DFT results

When AuKTe (P63/mmc) is calculated with DFT-PBE, the cell volume per atom is 32.9 Å3/atom. In the lab, it shows a volume of 30.36 Å³/atom (diffraction).

We ran DFT (r2SCAN) on CsAcHgTe3 (Cmcm) and found that its cell volume per atom is 42.5 Å3/atom.

When AuBr4Cs2 (Cmmm) is calculated with r2SCAN+rVV10, the cell volume per atom is 37.7 Å3/atom.

We ran DFT (r2SCAN) on BaCa(CO3)2 (R-3c) and found that its cell volume per atom is 14.2 Å3/atom. Experiment gives BaCa(CO3)2 (P21) a volume of 13.45 Å³/atom (diffraction).